First-principles data

Crystal & Space group & System & Functional & Remark & Volume [Å^3/atom] & expt. \\
\hline
C$_3$H$_6$N$_8$O & P2$_1$/c & - & PET-OMat-S+D3(BJ) (machine-learned potential) & - & 9.8 & volume 9.62 Å³/atom (116 K, diffraction) \\
Pb5SnS3Te3 & P3m1 & - & r2SCAN & - & 30.2 & - \\
In$_2$Ti$_2$O$_7$ & C2/m & - & PBEsol & - & 13.6 & - \\
Mg$_3$Zr$_2$TaZn$_3$Sn$_3$ & P$\bar{1}$ & ordered, space group P$\bar{1}$, 67% unlike pairs & r2SCAN & - & 19.0 & - \\
SrMgCoGa2 & P4/mmm & spins alternating (001) planes & PBEsol & - & 20.2 & - \\
chalcopyrite CuAlSe2 & I-42d & -0.5% uniaxial strain along [001] & SevenNet-l3i5 (machine-learned potential) & - & 22.2 & unstrained CuAlSe2 (I-42d): volume 21.54 Å³/atom (diffraction) \\
MnFe3PdNi5 & Pmm2 & - & MACE-MPA-0 (machine-learned potential) & - & 11.9 & - \\
Ti6NbAl5 & Cmmm & - & HSE06 & - & 16.2 & - \\
HfZr5S6 & P-62m & - & r²SCAN+D3(BJ) & - & 19.5 & - \\
Ti$_2$IrPtNi$_2$Zn$_2$ & P$\bar{4}$m2 & - & PBEsol & - & 13.3 & - \\
C26H10N4 & P-1 & - & r²SCAN+rVV10 & - & 10.7 & volume 12.45 Å³/atom (100 K, diffraction) \\
Kr & Fm$\bar{3}$m & - & LDA & - & 37.8 & - \\
GeF4 & I-43m & at 3 GPa & rev-vdW-DF2 & doubtful: two programs disagree under rev-vdW-DF2 & 13.5 & GeF4 (I-43m) at ambient pressure: volume 16.50 Å³/atom (diffraction) \\
TaWN2 & P-6m2 & -3.6% biaxial strain in the (0001) plane & r2SCAN & - & 10.0 & - \\
TlPbGeO3F & P-6m2 & at 15 GPa & TM & - & 16.1 & - \\
HfZr4N5 & I4/mmm & - & r2SCAN & - & 12.0 & - \\
Ge7C & P-43m & -0.8% biaxial strain in the (111) plane & PBEsol & - & 19.6 & - \\
Ca8Pd5AuZn2 & Fmm2 & Fmm2 order with 17% unlike pairs & SevenNet-l3i5 (machine-learned potential) & - & 24.8 & - \\
IrCuAl$_2$ & Cmme & pressure: 6 GPa & r²SCAN+SOC & - & 12.9 & - \\
BaSrPBr & R3m & - & PBEsol & - & 33.5 & - \\
CdIn$_3$Ir$_4$Rh$_4$Al$_4$ & P$\bar{4}$3m & - & PBEsol & - & 14.8 & - \\
K$_2$CdGe & Cmcm & pressure: 1 GPa & MACE-MPA-0 (machine-learned potential) & - & 32.3 & - \\
rock salt YAs & Fm$\bar{3}$m & - & SCAN+rVV10 & - & 24.4 & volume 24.21 Å³/atom (diffraction) \\
TaFe$_6$Al & P4/mmm & - & PET-OMat-S (machine-learned potential) & - & 12.5 & - \\
TaW$_3$S$_7$Te & P3m1 & - & rev-vdW-DF2 & - & 19.1 & - \\
Sr$_2$AgSb & Fm$\bar{3}$m & - & PBEsol & - & 29.9 & - \\
Y$_3$SiN & Cmcm & - & r2SCAN & - & 21.0 & - \\
Ca$_2$In$_6$Cd & P$\bar{3}$m1 & - & MACE-MPA-0 (machine-learned potential) & - & 27.5 & - \\
InGa$_2$Sc$_3$N$_6$ & Amm2 & - & r2SCAN & - & 12.9 & - \\
Pb$_3$Ge$_7$ & I$\bar{4}$m2 & - & PET-OMat-S (machine-learned potential) & - & 28.9 & - \\
C$_{34}$H$_{44}$ & P$\bar{1}$ & pressure: 1.5 GPa & r²SCAN+D3(BJ) & - & 7.4 & C34H44 (P-1) at ambient pressure: volume 8.63 Å³/atom (223 K, diffraction) \\
Ni$_7$Ag$_4$ & C2/m & - & r2SCAN & - & 13.0 & - \\